Computed values

compound & symmetry & system & functional & remark & result & observed \\
\hline
CsY2CuS4 & Cmcm, no. 63 & - & r2SCAN+rVV10 & doubtful & hole effective mass mh* harmonically averaged over directions 0.772 m₀ & - \\
ZrOs2 & P6_3/mmc, no. 194 & -2.4% isotropic strain within the (0001) plane & PBEsol & - & near-Fermi-level density of states (DOS, window half-width ≈ 0.4 eV) 0.811 states/eV per atom; E_strain 31.70 meV atom⁻¹; average of the two in-plane principal stresses (tension taken as positive) -13.26 GPa & - \\
InGaO3 & Cm, no. 8 & +3% biaxial strain in (100), no Poisson relaxation & AM05 & - & calculated smallest direct gap 0.634 eV & unstrained InGaO3 (β-Ga2O3 type, C2/m): band gap = 3.3 eV (approximate) \\
PbZnS2 & P-6m2 & - & optB88-vdW & - & hole effective mass mh* harmonically averaged over directions 1.510 m₀ & - \\
Ni12Al4C & P4/mmm, no. 123 & - & PBE & - & total magnetic moment per atom 0.04 Bohr magnetons per atom & - \\
Ru2Cl3Br3 & Amm2, no. 38 & +2% axial strain in the [100] direction & rev-vdW-DF2 & - & unit-cell parameter a 5.834 angstrom; length of lattice vector b 10.75 angstrom; cell length c 6.220 angstrom; ρ_calc 4.668 g/cm3; ⟨dNN⟩ 2.421 angstrom; distance from ruthenium to the closest atom in its first coordination shell 2.378 angstrom & - \\
In2PAs & P-4m2, no. 115 & +1.5% isotropic strain within the (001) plane & PBE & - & E_strain 2.505 meV atom⁻¹; average of the two in-plane principal stresses (tension taken as positive) 1.049 GPa & - \\
PdNiGe & P4/nmm, no. 129 & - & PBE & - & formation energy -0.45 eV/atom & - \\
CdCl2 & R-3m & - & GW (G₀W₀@PBE) & - & calculated E_gap 5.33 eV & band gap = 6.4 eV (single crystal, near-normal-incidence reflectance) \\
CdZnO2 & P-4m2, no. 115 & +2.4% isotropic strain within the (001) plane & PET-MAD-S 1.6 (machine-learned potential) & - & lowest zone-center optical phonon frequency (negative if imaginary) 109.7 cm-1 & - \\
PtNiGe2 & Pmc21 & - & LDA & - & volume per atom 14.3 Å3/atom & - \\
GeSi2 & Cm, no. 8 & -0.8% axial strain in the [010] direction & optB88-vdW & - & calculated E_gap 0.48 eV & - \\
LiBaCl3 & Pm-3m, no. 221 & - & PBE+D3 & - & Voigt-Reuss-Hill Poisson ratio ν_VRH 0.252; longitudinal wave velocity of the polycrystalline aggregate 4.139 km s⁻¹; transverse elastic wave velocity in the polycrystal 2.383 km s⁻¹; ΘD (elastic) 276.4 K & - \\
15R-silicon carbide & - & - & r²SCAN & doubtful: it includes the strain energy of another functional's geometry & formation energy -0.36 eV/atom & formation enthalpy = -65.6 kJ/mol, or -0.34 eV/atom (15R, 298 K) \\
Nb2Se3S & - & freestanding sheet & CHGNet 0.3.0 (machine-learned potential) & - & mean in-plane stiffness (2D Young's modulus) 33.63 N/m & - \\
La3Si2N3O4 & I-4m2 & - & SevenNet-0 (machine-learned potential) & - & volume per atom 12.0 Å3/atom & - \\
Mg2CdZnS4 & P4mm, no. 99 & pressure: 3 GPa & PBEsol & - & volume per atom 17.1 Å3/atom & - \\
bcc zirconium & - & - & PET-MAD-S 1.6 (machine-learned potential) & - & volume per atom 23.2 Å3/atom & volume = 23.72 Å³/atom (diffraction) \\
Bi2FeAlO6 & R3, no. 146 & - & LAK & not the ground state & total magnetic moment per atom 0.50 Bohr magnetons per atom & - \\
α-quartz silica & - & - & BKS (force field) & - & volume per atom 12.7 Å3/atom & volume = 12.56 Å³/atom (298 K, diffraction) \\
Na3Cu3NAs & Pmmm & - & PET-OMAD-S (machine-learned potential) & - & formation energy 0.33 eV/atom & - \\
TiMo3 & Cmmm, no. 65 & - & SevenNet-l3i5 (machine-learned potential) & without LO-TO splitting & top zone-centre optical mode 230 cm-1 & - \\
ZnSb2 & Pa-3, no. 205 & - & PBEsol & - & ρ_calc 7.139 g/cm3; ⟨dNN⟩ 2.733 angstrom; unit-cell parameter a 6.599 angstrom; ⟨dNN⟩ (Zn site, 6-fold coordination) 2.733 angstrom & - \\
magnesium iodide (MgI2) & R-3m, no. 166 & - & HSE06@PBE & - & calculated smallest direct gap 4.624 eV & - \\
MgAl4SnN6 & Cm & - & PET-OMAD-S (machine-learned potential) & - & lowest zone-center optical phonon frequency (negative if imaginary) 169.3 cm-1 & - \\
Sc3In2N5 & R-3m, no. 166 & - & PBEsol & - & volume per atom 11.7 Å3/atom & - \\
ZrNbN2 & P4/mmm, no. 123 & +1.2% isotropic strain within the (001) plane & PW91 & doubtful & E_strain 5.897 meV atom⁻¹ & - \\
InGaS2 & P-6m2, no. 187 & - & PBE+D3(BJ) & - & lowest zone-center optical phonon frequency (negative if imaginary) 21.25 cm-1 & - \\
tantalum tetratelluride (TaTe4) & P4/mcc, no. 124 & -1.2% isotropic strain within the (001) plane & PBE & without LO-TO splitting & top zone-centre optical mode 176 cm-1 & - \\
KTlBr2 & P-3m1, no. 164 & - & PBE & - & conduction-band effective mass 0.41 m₀ & - \\
TiVCo2Si2 & Pmn2_1, no. 31 & -1.5% isotropic strain within the (001) plane & PET-MAD-S 1.6 (machine-learned potential) & - & E_strain 5.799 meV atom⁻¹; average of the two in-plane principal stresses (tension taken as positive) -5.166 GPa & - \\
NbW & Cmmm, no. 65 & - & PBE & without LO-TO splitting & top zone-centre optical mode 226 cm-1 & - \\